Simulation summary

When Rh (Fm-3m) is calculated with r²SCAN, the cohesive energy is 5.42 eV per atom. Experimentally, it has a cohesive energy of 5.77 eV per atom (heat of sublimation).
We ran r2SCANh on CsLu7Se11 (Cmce) and found that its volume is 28.6 Å³ per atom. Experimentally, it has a volume of 28.19 Å³/atom (293 K, diffraction).
When rock-salt PbSe (Fm-3m) is calculated with BLYP, the elastic constant C33 is 93.9 GPa, the elastic constant C44 is 17.8 GPa and the elastic constant C66 is 17.8 GPa. Measurements on it find a C44 of 15.91 GPa (298 K).
We ran PBE0 on Fe3Al2Si4 (Cmcm) and found that its lattice constant a is 3.596 Å, its lattice constant b is 12.165 Å and its lattice constant c is 9.977 Å. Measurements on it find a = 3.669, b = 12.385, c = 10.147 Å (293 K, diffraction, on the paper's own axes).
When CdMoTeO6 (P-421m) is calculated with r2SCAN+rVV10, the cohesive energy is 4.67 eV per atom.
We ran r2SCAN-L on Sm4GaSbS9 (Aea2) and found that its volume is 23.0 Å³ per atom. Experimentally, it has a volume of 22.52 Å³/atom (293 K, diffraction).
We ran revPBE on rock-salt TaC (Fm-3m) and found that its bulk modulus is 317 GPa. When it is measured, the bulk modulus is 330 GPa (298 K, isothermal).
When Ca4GdO(BO3)3 (Cm) is calculated with vdW-DF2, the elastic constant C33 is 154 GPa, the elastic constant C44 is 30.3 GPa and the elastic constant C66 is 51.0 GPa.
We ran r2SCAN0 on YVO4 (I41/amd) (remark: without LO-TO splitting) and found that its highest zone-center phonon frequency is 960 cm⁻¹. Experimentally, it has a highest zone-centre phonon of 891.1 cm⁻¹ (Raman).
When langasite-type Sr3Ga3TaSi2O14 is calculated with GGA-PBEsol, the calculated least direct gap is 4.06 eV.
When orthorhombic CoP is calculated with B3LYP, the net magnetic moment is 0.15 μB per atom.
We ran AM05 on NiNb2O6 (Pbcn) (remark: in its own antiferromagnetic order) and found that its net magnetic moment is 0.00 μB per atom.